| Compound | Space group | Case | Functional | Volume [Å³/atom] | measured |
|---|---|---|---|---|---|
| Bi4InTe7 | P-3m1 | - | r²SCAN+rVV10 | 34.1 | - |
| AgIn2AsS2 | I-4m2 | - | r²SCAN+rVV10 | 25.5 | - |
| Zn2GaPN4 | I-4 | - | r²SCAN | 10.6 | - |
| Al2SiTe | Pna21 | - | r²SCAN+rVV10 | 26.2 | - |
| As2S5 | Pccn | - | HSE | 36.5 | - |
| Ce3SbTe2 | Immm | - | r²SCAN+rVV10 | 33.2 | - |
| Sc5O5N | C2/m | - | r²SCAN | 11.6 | - |
| Rb2CrO3 | Cmce | - | r²SCAN | 18.9 | - |
| Zr5Sn3O | P63/mcm | nonmagnetic calculation | r²SCAN | 19.8 | - |
| CaCu5-type YCu5 | - | - | r²SCAN+rVV10 | 14.4 | volume 14.81 Å³/atom (diffraction) |
| CsCuZrS3 | Cmcm | - | r²SCAN | 24.1 | - |
| LiCa3Te4 | Pm-3m | - | r²SCAN+rVV10 | 30.9 | - |
| Ba2ZnSe3 | Pnma | - | r²SCAN | 30.1 | - |
| Na2HgPb | Cmcm | - | r²SCAN+rVV10 | 27.9 | - |
| delafossite NdCuO2 | - | - | r²SCAN | 17.2 | volume 16.99 Å³/atom (diffraction) |
| Ti2Ge | I4/mcm | - | r²SCAN | 16.1 | - |
| scheelite-type LiSmMo2O8 | I-4 | - | HSE | 12.7 | - |
| TlCuHfSe3 | Cmcm | - | r²SCAN | 23.8 | - |
| Ge(SeO3)2 | P21/c | - | HSE06+D3 | 13.6 | - |
| ZnGaSbTe | R3m | - | HSE06+D3 | 27.6 | - |
| Fe3CoB4 | Pm | - | r²SCAN | 8.0 | - |
| GdPt2O4 | I41/a | - | r²SCAN | 12.3 | - |
| Sr3GeO5 | P4/ncc | - | HSE | 16.0 | - |
| Sc4Sb3Se | Cmmm | - | r²SCAN | 24.2 | - |
| Sc2ZnN | P63/mmc | - | r²SCAN | 15.8 | - |
| HfTaAlC | P-6m2 | - | r²SCAN | 15.2 | - |
| famatinite Cu3SbS4 | - | - | r²SCAN | 19.4 | volume 19.55 Å³/atom (diffraction) |
| Bi8Te3 | R-3m | - | r²SCAN+rVV10 | 35.0 | - |
| Ga2Al4O8(O2) | Pnnm | - | r²SCAN | 12.0 | - |
| Pd4AuBi | C2/m | - | LDA | 16.0 | - |
| HfTe5 | Cmcm | - | rev-vdW-DF2 | 33.3 | volume 32.95 Å³/atom (diffraction) |
| K3Tb(PO4)2 | P21/m | - | r²SCAN | 13.9 | volume 14.01 Å³/atom (293 K, diffraction) |